Calculated properties

| Crystal | Space group | System | Functional | Remark | Result | experiment |
|---|---|---|---|---|---|---|
| HfIn2SiO7 | No. 8 | +1.6% uniaxial deformation along [001], cell otherwise fixed | r2SCAN | - | energy relative to the unstrained cell 1.541 meV/atom; uniaxial stress, positive in tension 2.688 GPa | - |
| NiZnAs | F-43m | - | LDA | - | calculated band gap 0.00 eV | - |
| TiIn2F6 | No. 12 | - | PBEsol | - | reflectance at 589 nm 17.64 %; refractive index at 589 nm 2.333; extinction coefficient at 589 nm 0.471; refractive index at 193 nm 1.279; extinction coefficient at 193 nm 1.241 | - |
| Mn7Ru | I4/mmm | - | PBEsol | not the ground state; doubtful | energy of formation 0.03 eV/atom | - |
| InNb3 | No. 194 | - | PBEsol+DMFT | - | calculated band gap 0.00 eV | InNb3 (Pm-3n): band gap = 0 eV (a metal, no gap) |
| PdNi2Co | No. 123 | (001) biaxial strain, ε = +2% | LDA | - | net moment 0.81 μB/atom | - |
| Y3CoTe | P21/m | +4.5% shear strain between [010] and [100] | PBEsol+DMFT | - | largest lasting moment of a d shell in the paramagnet 0.160 μB; largest instantaneous moment of a d shell 1.450 μB; mass enhancement of the quasiparticles 1.103 | - |
| Sn2PbSe2Te | No. 156 | - | SCAN+rVV10 | - | volume 29.6 Å³/atom | - |
| Co2Se3 | No. 11 | +1% uniaxial deformation along [001], cell otherwise fixed | PET-OMat-S (machine-learned potential) | - | energy relative to the unstrained cell 0.451 meV/atom; uniaxial stress, positive in tension 0.812 GPa | - |
| Pd4Os3 | No. 12 | - | PBEsol | - | elastic Debye temperature 396.5 K | - |
| TaIrP | Pnma | - | PET-MAD-S 1.6 (machine-learned potential) | - | shear modulus (Hill average) 62.05 GPa; Young's modulus (Hill average) 172.1 GPa; Poisson's ratio (Hill average) 0.387; longitudinal speed of sound in a polycrystal 4.633 km/s; transverse speed of sound in a polycrystal 1.992 km/s; elastic Debye temperature 276.0 K | - |
| PtCr2WN | No. 123 | - | TM | - | net moment 0.00 μB/atom | - |
| Cd4Hg2S3Se3 | No. 156 | - | HSE06 | - | density 5.974 g/cm³; mean distance to the nearest neighbour 2.588 Å; lattice constant a 4.265 Å; lattice constant c 20.89 Å; mean distance from the Cd site to its 4 nearest neighbours 2.613 Å | - |
| Zn5MgS4Se2 | No. 156 | at p = 4 GPa | AK13 | - | hole mass (harmonic mean over directions) 0.589 m_e | - |
| Ti2HfS6 | No. 12 | - | HSE06 | - | calculated smallest direct gap 1.159 eV | - |
| Al3PdMn2 | No. 123 | ↑↓↑↓ spin stacking of (110) planes | MS-PBEl | - | calculated band gap 0.00 eV | - |
| TaMoAsBi | No. 44 | - | PBEsol+DMFT | - | largest lasting moment of a d shell in the paramagnet 0.210 μB; largest instantaneous moment of a d shell 1.769 μB; mass enhancement of the quasiparticles 1.104 | - |
| In3Ga5As8 | R3m | - | r2SCAN | - | volume 24.9 Å³/atom | - |
| TlCs2Cl5 | No. 107 | - | PBEsol | - | mean electron mass 0.60 m_e | - |
| PtVS2Te2 | No. 10 | using the NbPtS2Te2 cell parameters | rev-vdW-DF2 | - | mean distance to the nearest neighbour 2.504 Å; mean distance from the V site to its 4 nearest neighbours 2.380 Å | - |
| Mo5Cr3 | No. 229 | - | TM | - | volume 14.1 Å³/atom | - |
| NiFe13 | No. 38 | (100) biaxial strain, ε = +1.5% | PBEsol | doubtful | density of states within about 0.4 eV of the Fermi level 1.206 states/eV per atom; spin polarisation near the Fermi level 4.62 %; largest spin moment on one atom 1.736 μB; energy relative to the unstrained cell 8.533 meV/atom; mean in-plane stress, positive in tension 8.636 GPa | - |
| Al2Ni2FeMnTi2 | No. 115 | - | MACE-MPA-0 (machine-learned potential) | - | shear modulus (Hill average) 79.12 GPa; Young's modulus (Hill average) 201.5 GPa; elastic constant C11 267.1 GPa; elastic constant C12 68.88 GPa; elastic constant C13 109.5 GPa; elastic constant C33 223.0 GPa | - |
| Pd6Ge2Si | P-62m | - | PBEsol | - | lowest optical phonon at the zone centre (negative if imaginary) 65.02 cm⁻¹ | - |
| EuCsTe2 | No. 194 | - | PET-OMat-S (machine-learned potential) | - | volume 43.0 Å³/atom | - |
| Mg2Ti5 | No. 12 | - | PBEsol | - | density of states within about 0.2 eV of the Fermi level 1.285 states/eV per atom | - |
| ordered GaTe0.5Se0.5 | No. 186 | (0001) biaxial strain, ε = +1.6% | HSE06@PBE | - | calculated band gap 0.70 eV | GaTe0.5Se0.5 (alloy, monoclinic, C2/m): band gap = 1.8 eV (nanostructure, photoluminescence) |
| C14H12Cl6Si2 | No. 2 | at p = 1 GPa | r²SCAN+D3(BJ) | doubtful: the cell isn't fully relaxed | mean electron mass 2.14 m_e | - |
| Zr4N4BrClI2 | No. 40 | - | HSE06+D3 | - | calculated band gap 2.33 eV | - |
| PtMn3 | No. 115 | (100) biaxial strain, ε = +1.5% | MACE-MPA-0 (machine-learned potential) | doubtful | energy relative to the unstrained cell 3.165 meV/atom; mean in-plane stress, positive in tension 2.351 GPa | - |
| TeAsI | No. 12 | - | vdW-DF3-opt1 | - | lowest optical phonon at the zone centre (negative if imaginary) 43.70 cm⁻¹ | - |
| Rh2NpGe2 | No. 139 | +1.5% equibiaxial strain in (110), other strain components zero | CHGNet 0.3.0 (machine-learned potential) | - | energy relative to the unstrained cell 6.213 meV/atom; mean in-plane stress, positive in tension 3.385 GPa | - |